DFT results

GeO2 grown in a hydrogen ambient (10^0 bar, 1300 °C, anion share 1) with Ga at a doping level of 10^16 cm⁻³ was studied in VASP (PBEsol with hybrid band edges) (remark: hydrogen from H2 or its compound with the anion, whichever gives it the lower chemical potential), where its acceptor level equals 0.178 eV.
Within HSE06, with the vacuum from r2SCAN+rVV10, the (010) surface of TlSbO2 (space group C2/c) is found to have an ionisation energy by HSE06 of 4.82 eV and an electron affinity by HSE06 at the most stable face of 3.04 eV.
H_i in FeAl2Te4 (space group I-4) was studied in r2SCAN meta-GGA, where its binding energy of one added H atom equals -0.66 eV, its volume that one added H atom takes up equals -1.8 Å³ and its change of the cell's net moment with one H atom added equals 1 μB.
ZrTe5 (space group Cmcm) was studied in DFT (PBE), where its magnetic moment equals 0.00 μB/atom.
Am2O3 (space group P-3m1) was studied in r2SCAN meta-GGA, where its density equals 11.99 g/cm³, its energy above competing phases equals 26 meV/atom and its cohesive energy equals 5.81 eV/atom. In experiments on Am2O3 (P-3m1), the density is 11.77 g/cm³ (α, hexagonal).
SrTh3Au2 (space group P4/mmm) was studied in r2SCAN meta-GGA, where its density equals 11.27 g/cm³, its energy above competing phases equals 0 meV/atom, its cohesive energy equals 4.91 eV/atom and its states at Fermi level equals 0.74 per eV per atom.
Within our DFT code (PBEsol), SiO2: α-quartz with 2 F and 2 H added, and 1 O removed, in charge state +2, structure f66a14 is found to have an energy from the start of -0.96 eV.
Rh6AgGe3Sb (space group P-6m2) was studied in DFT (PBE), where its formation energy equals -0.39 eV/atom.
scheelite-type SmVO4 was studied in r2SCAN meta-GGA, where its volume equals 12.4 Å³/atom. In the lab, SmVO4 (I41/amd) shows a volume of 13.89 Å³/atom (diffraction).
The (10-12) surface of LaNiP (space group P6_3/mmc) was studied in learned potential, on a structure that it relaxed and DFT didn't, where its adsorption energy of H by a learned potential, which relaxed the structure equals -0.90 eV and its adsorption energy of CH3 by a learned potential, which relaxed the structure equals -0.19 eV.
Within DFT (PBE), the H2N–Si(μ-CH2)Si–CH3 dimer is found to have a strain and crowding energy of 0.93 eV per dimer and an ionisation energy of 3.71 eV.
silicon doped with 1×10¹⁶ cm⁻³ aluminum and strained by +0.35% was studied in VASP (PBEsol) (remark: the next with an even envelope), where its splitting to the next level equals 23.6 meV.